First-principles data

| formula | symmetry | system | theory | remark | result | experimental value |
|---|---|---|---|---|---|---|
| Ir₂NiGa | Fm-3m | substitutional Mn impurity at the Ir site (Mn_Ir), 1 in every 16 substituted | r2SCAN+rVV10 | - | energy of substitution -0.79 eV | - |
| MgNiF₅ | C2/c | neutral interstitial O (Oᵢ), supercell of 28 atoms | GAM | not the ground state | total magnetic moment per cell 3.999 μB; largest atomic spin magnetic moment 0.850 μB | - |
| Ca₆AuAg | I4/mmm | neutral interstitial H (Hᵢ), supercell of 32 atoms | HSE06 | - | D(E) averaged from about 0.4 eV below to about 0.4 eV above EF 0.706 states/eV per atom | - |
| LiBa2RuO6 | Fm-3m | Ni substituting for Li, 1 in 4 | PBEsol+DMFT | - | largest long-lived d-shell local moment in the paramagnetic state 1.775 μB; max. d-shell μ_inst 1.848 μB | - |
| Ta₂Zn₃Al₃ | Pmmm | substitutional Ag impurity at the Zn site (Ag_Zn) (next to 4 Al, 4 Ta and 4 Zn), 1 in every 12 substituted | TM | doubtful: it includes the strain energy of another functional's geometry | energy of substitution 0.30 eV | - |
| Ti₃AuH₃ | Pm-3n | - | vdW-DF | - | D(E) averaged from about 0.4 eV below to about 0.4 eV above EF 0.563 states/eV per atom | - |
| CaZnTa₂N₂O₄ | I-42m | - | PBEsol | - | mean atomic volume 11.7 Å3/atom | - |
| Pd₃AuZn₄ | P4/mmm | (110) surface, 4.1 Å thick film | HSE06 | doubtful | D(E) averaged from about 0.2 eV below to about 0.2 eV above EF 0.245 states/eV per atom | - |
| TaMn2Ge | Fm-3m | - | r2SCAN+rVV10 | - | D(E) averaged from about 0.2 eV below to about 0.2 eV above EF 0.349 states/eV per atom; average electron speed at the Fermi level 3.822 10⁵ m/s; DOS spin polarization near EF -0.87 %; largest atomic spin magnetic moment 3.164 μB | - |
| kesterite CZTSe | I-4 | substitutional Li impurity at the Sn site (Li_Sn), 1 in every 5 substituted | r²SCAN | - | a-axis length 5.656 Å; unit-cell parameter c 11.40 Å; ⟨dNN⟩ (dopant site, 4-fold coordination) 2.505 Å; relative variation of the volume per atom -1.307 % | - |
| WGe2 | Pnma | - | r²SCAN | - | E_f 0.06 eV per atom | - |
| Al₅N₃As₂ | C2 | - | PET-MAD-S 1.6 (machine-learned potential) | - | mean atomic volume 14.3 Å3/atom | - |
| γ-MnO2 | C2/m | (001) surface, 10.5 Å film | PBEsol | not the ground state | calculated band gap Eg 0.00 eV | bulk MnO2 (P42/mnm): band gap 0.26 eV (powder) |
| Mg₁₄SiSb | P-6m2 | neutral interstitial N (Nᵢ), supercell of 32 atoms | r²SCAN | - | maximum displacement of a host atom from its unrelaxed position 0.166 Å | - |
| NiCuAl2 | Fm-3m | - | LDA | - | D(E) averaged from about 0.2 eV below to about 0.2 eV above EF 0.226 states/eV per atom; average electron speed at the Fermi level 10.37 10⁵ m/s | - |
| La₂Mn₃RhP₄ | P-4m2 | substitutional vanadium impurity at the Mn site (site 3 of 3), 1 in every 9 substituted | r²SCAN | doubtful: a missing or small moment may come from starting with too little spin, or none | ⟨dNN⟩ (dopant site, 4-fold coordination) 2.368 Å | - |
| Mg₂CdZnSe₄ | Cm | - | r2SCAN+D3(BJ) | - | electron effective mass 0.17 m₀ | - |
| WTi2O6 | P-31m | (10-10) surface, 17.2 Å film | HSEsol | - | calculated band gap Eg 0.00 eV | - |
| KHgS | C2/m | - | PBEsol | doubtful | hole conductivity effective mass (directional harmonic mean) 1.584 m₀ | - |
| TiAl₂ | P6₃/mmc | (10-10) surface, 4.4 Å thick film | HSE06 | - | E_vac − EF 4.10 eV | - |
| La₄PdPt₃P₂As₂O₄ | Fmm2 | - | MACE-MPA-0 (machine-learned potential) | doubtful: the cell and its end members may not have kept one structure | energy of mixing ΔE_mix (reference states: La₂Pd₂PAsO₂ and La₂Pt₂PAsO₂, both in space group P4mm) -6.046 meV per atom | - |
| Ge₂N₂O | Cmc2₁ | - | HSE06 | - | calculated maximum gap around the Fermi energy 4.451 eV; calculated energy gap between occupied and unoccupied states 4.451 eV | - |
| melilite-type Ba₂CuGe₂O₇ | - | (100) surface, 8.5 Å thick film | SOGGA | - | E_vac − E_VBM 3.89 eV | - |
| In3Al2P5 | C2 | (100) surface, 9.0 Å film | HSE06 | - | calculated Eg^dir 0.875 eV | In3Al2P5 (alloy, P63mc): band gap 2.23 eV (nanostructure, 300 K, photoluminescence) |